DFT (r2SCAN) predicts that KRb₃Ni₂O₄ (space group Amm2, No. 38) (ε_biax = +2.4% in the (001) plane) (remark: doubtful: it includes the strain energy of another functional's geometry) has an energy relative to the unstrained cell of 10.11 meV/atom.

RPBE predicts that an ultrathin sheet of ScSbSeTe₂ (uniaxial strain εxx = -1%, x ∥ shortest lattice vector) (remark: doubtful: the k-points may have missed a band edge, or a crossing of bands) has an ionization energy of 5.63 eV.

optB88-vdW gives double perovskite Cs₂CuBiCl₆ (under an applied pressure of 4 GPa) a mean electron effective mass of 0.39 m_e.

DFT (PBEsol) gives VIn₃O₆ (space group R3, No. 146) a density of 6.838 g/cm³, a mean distance to the nearest neighbour of 2.041 Å, a lattice constant a of 5.403 Å, a lattice constant c of 14.16 Å and a mean distance from the V site to its 6 nearest neighbours of 2.011 Å.

DFT (r2SCAN) predicts that HfGeO4 (space group P-4m2) has a mean electron effective mass of 0.28 m_e.

DFT (PBEsol) predicts that CsS₂ (space group I4/mmm, No. 139) has a volume of 33.1 Å³/atom.

r2SCAN+rVV10 predicts that α-tin(II) oxide (remark: doubtful: so small a gap may close between the k-points) has a calculated band gap of 0.04 eV. Measurements on it find a band gap of 0.7 eV.

DFT (LDA) predicts that AlBNP (space group P-6m2, No. 187) has a lowest optical phonon at the zone centre (negative if imaginary) of 48.52 cm⁻¹.

DFT (PBEsol) gives Cd₄GeSiO₈ (space group I-4, No. 82) a hole mass (harmonic mean over directions) of 1.766 m_e.

hybrid DFT (HSE06) gives silver tantalate (AgTaO₃) (space group R-3c, No. 167) (uniaxial [0001] strain of +0.75%) a calculated band gap of 3.16 eV.

DFT (r2SCAN) gives Cu₂InAlO₄ (space group P-3m1, No. 164) a volume of 11.8 Å³/atom.

DFT (LDA) gives CaTiO3 (space group P4mm) a density of 4.009 g/cm³, a mean distance to the nearest neighbour of 1.965 Å, a lattice constant a of 3.783 Å, a lattice constant c of 3.935 Å and a mean distance from the Ca site to its 8 nearest neighbours of 2.555 Å. In experiments on CaTiO3 (orthorhombic phase II, Pnma), the density is 4.1 g/cm³ (298 K).

PBEsol+D3 predicts that Al2InN3 (space group P-3m1) (+1% biaxial strain in the (0001) plane) has a hole mass (harmonic mean over directions) of 0.790 m_e.

r2SCAN+D3(BJ)-ATM gives Mg₂CdZn₂O₅ (space group Imm2, No. 44) a volume of 12.5 Å³/atom.

DFT (PBEsol) predicts that BSbO4 (space group P6422) has an energy relative to the P3121 structure of 143.0 meV/atom.

DFT (LDA) predicts that WMoO₆ (space group Amm2, No. 38) (remark: doubtful: the gap is so narrow that the bands may be crossed or inverted) has a calculated band gap of 0.12 eV.